DFT results

Task: estimate the r2SCAN meta-GGA result for MgZnO2 (Cm, no. 8) (uniaxial [010] strain of +1.2%).
Answer: lattice constant a 10.68 Å, lattice constant b 3.271 Å, lattice constant c 8.974 Å, density 4.259 g/cm³, mean distance to the nearest neighbour 1.968 Å and shortest distance from Zn to its first shell of neighbours 1.977 Å

Q: What does PBE+D3(BJ) give for CuBiBr2I2 (P2/m) (at 4.5 GPa)?
A: The lattice constant a is 6.145 Å, the lattice constant b is 3.944 Å, the lattice constant c is 6.848 Å, the density is 6.875 g/cm³, the mean distance to the nearest neighbour is 2.787 Å and the shortest distance from I to its first shell of neighbours is 2.716 Å.

Q: What does DFT (PBEsol) give for IrCuGa6 (P-6m2, no. 187) (4 GPa)?
A: The lattice constant a is 4.303 Å, the lattice constant c is 7.688 Å, the density is 9.079 g/cm³, the mean distance to the nearest neighbour is 2.498 Å and the mean distance from the Cu site to its 11 nearest neighbours is 2.660 Å.

Q: What does DFT (PBEsol) give for wurtzite magnesium telluride?
A: The lattice constant a is 4.562 Å, the lattice constant c is 7.414 Å, the density is 3.775 g/cm³, the mean distance to the nearest neighbour is 2.788 Å, the shortest distance from Te to its first shell of neighbours is 2.788 Å and the longest distance from Te to its first shell of neighbours is 2.794 Å.
In experiments on MgTe (P63mc), a = 4.529, c = 7.345 Å (wurtzite) and the density is 3.86 g/cm³ (hexagonal).

Q: What does DFT (PBEsol) give for PdAu4 (C2/m)?
A: The lattice constant a is 9.431 Å, the lattice constant b is 2.906 Å, the lattice constant c is 6.954 Å, the density is 18.05 g/cm³, the mean distance to the nearest neighbour is 2.820 Å and the β of the conventional cell is 120.3 °.

Q: What does PBE+D3(BJ) give for SnSb2O4 (R-3m) (at 0.5 GPa)?
A: The lattice constant a is 3.534 Å, the lattice constant c is 30.63 Å, the density is 6.411 g/cm³, the mean distance to the nearest neighbour is 2.333 Å, the shortest distance from O to its first shell of neighbours is 2.215 Å and the longest distance from O to its first shell of neighbours is 2.588 Å.

Task: estimate the DFT (PBEsol) result for Mo3Mn3Pt2 (P-6m2, no. 187) (uniaxial [1-100] strain of +0.8%).
Answer: lattice constant a 5.466 Å, lattice constant c 4.216 Å, density 12.90 g/cm³, mean distance to the nearest neighbour 2.565 Å, shortest distance from Mo to its first shell of neighbours 2.563 Å and longest distance from Mo to its first shell of neighbours 2.888 Å

Task: estimate the rev-vdW-DF2 result for NbW3S8 (P-6m2, no. 187).
Answer: lattice constant a 3.206 Å, lattice constant c 24.59 Å, density 6.834 g/cm³ and mean distance to the nearest neighbour 2.430 Å

Q: What does DFT (PBE) give for ZrCoBi (F-43m, no. 216)?
A: The lattice constant a is 6.219 Å, the density is 9.919 g/cm³ and the mean distance to the nearest neighbour is 2.693 Å.
Experimentally, it has a = 6.174 Å (polycrystal, X-ray diffraction).

Task: estimate the DFT (PBE) result for PdNi3Ge2Si2 (Pm, no. 6) ((001) plane strained biaxially by +1%).
Answer: lattice constant a 5.625 Å, lattice constant b 3.357 Å, lattice constant c 5.848 Å, density 7.277 g/cm³, mean distance to the nearest neighbour 2.371 Å and shortest distance from Si to its first shell of neighbours 2.322 Å

Task: estimate the DFT (PBE) result for an atomically thin sheet of TaNbS4.
Answer: lattice constant a 3.339 Å, lattice constant b 5.800 Å, mean distance to the nearest neighbour 2.475 Å and height between the outermost atoms 3.155 Å

Q: What does DFT (PBEsol) give for In2PAs (P-4m2, no. 115) ((110) plane strained biaxially by +0.8%)?
A: The lattice constant a is 4.224 Å, the lattice constant c is 6.010 Å, the density is 5.196 g/cm³, the mean distance to the nearest neighbour is 2.578 Å, the shortest distance from As to its first shell of neighbours is 2.621 Å and the longest distance from As to its first shell of neighbours is 2.621 Å.